DFT results

Crystal & Space group & Functional & Volume per atom [Å³ per atom] & expt. \\
\hline
RbAsSe2 & #14 & r²SCAN+rVV10 & 34.0 & RbAsSe2 (C2/c): volume = 32.94 Å³/atom (diffraction) \\
SnCdBi2O6 & #7 & r2SCAN meta-GGA & 14.2 & - \\
As2Kr & #194 & r²SCAN+D4 & 31.7 & - \\
SnSrNa2S4 & #42 & r2SCAN meta-GGA & 24.0 & SnSrNa2S4 (R3c): volume = 24.32 Å³/atom (296 K, diffraction) \\
AuSrP & #194 & r2SCAN meta-GGA & 23.2 & - \\
TcO2F3 & #14 & r²SCAN+rVV10 & 12.9 & - \\
TlPd5CsTe2 & #123 & r²SCAN+rVV10 & 23.0 & - \\
Nb2Ga7C & R-3m & r2SCAN meta-GGA & 16.4 & - \\